| Formula | Space group | Case | Theory | Remark | Result | experiment |
|---|---|---|---|---|---|---|
| Sc$_{2}$MnRu$_{2}$Sn | #12 | - | HSE06 | - | volume 16.9 Å³ per atom | - |
| Mg$_{6}$ZrO$_{8}$ | #225 | - | PBEsol | - | volume 10.5 Å³ per atom | - |
| MgSnF6 | R-3 | - | QSGW | - | calculated smallest direct gap 11.99 eV | - |
| wurtsalt ZnZrN$_{2}$ | #156 | - | PBEsol on HSE06 bands + spin-orbit coupling | - | hole mobility at 300 K (mean over directions) 109.8 cm²/(V s); hole mobility at 300 K (in the basal plane) 137.7 cm²/(V s); hole mobility at 300 K (along c) 54.11 cm²/(V s); hole mobility at 300 K (in the strained plane, on average) 137.7 cm²/(V s); hole mobility at 300 K (normal to the strained plane) 54.11 cm²/(V s) | - |
| KScIn$_{2}$Br$_{6}$ | #146 | - | r²SCAN | - | lowest optical phonon at the zone centre (negative if imaginary) 30.08 cm⁻¹; mean electronic relative permittivity 3.786; long-wavelength refractive index (mean over directions) 1.946 | - |
| Au3Ag3Al2 | P-62m | - | r²SCAN | - | resistivity from phonons at 300 K (in the basal plane) 12.65 μΩ cm; resistivity from phonons at 300 K (along c) 9.538 μΩ cm; electron-phonon coupling constant λ 0.349; electrons' mean free path at 300 K 14.60 nm | - |
| L10 NiFe | - | - | SevenNet-l3i5 (machine-learned potential) | - | lowest optical phonon at the zone centre (negative if imaginary) 186.6 cm⁻¹ | - |
| InGaZnO$_{4}$ | #160 | [1$\bar{1}$00] axis strained uniaxially by -1.5% | r²SCAN | - | static dielectric constant 10.5 | - |
| Zn4S2SeTe | Cm | - | LDA | - | electron effective mass 0.12 electron masses | - |
| TaRh$_{4}$Al$_{5}$ | #123 | in the TaNi$_{4}$Al$_{5}$ lattice | LDA | - | density of states within about 0.2 eV of the Fermi level 0.291 states/eV per atom | - |
| BiSbTe$_{3}$ | #10 | - | PET-OMAD-S+D3(BJ) (machine-learned potential) | without LO-TO splitting | highest zone-center phonon 153 cm⁻¹ | BiSbTe3 (alloy, R-3m): highest zone-centre phonon 155.5 cm⁻¹ (Raman) |
| MgAuZn$_{2}$Se$_{4}$ | #121 | - | MS0 | doubtful: it includes the strain energy of another functional's geometry | formation energy -0.57 eV per atom | - |
| BaPtAl3 | I4mm | - | optPBE-vdW | - | lowest optical phonon at the zone centre (negative if imaginary) 81.71 cm⁻¹ | - |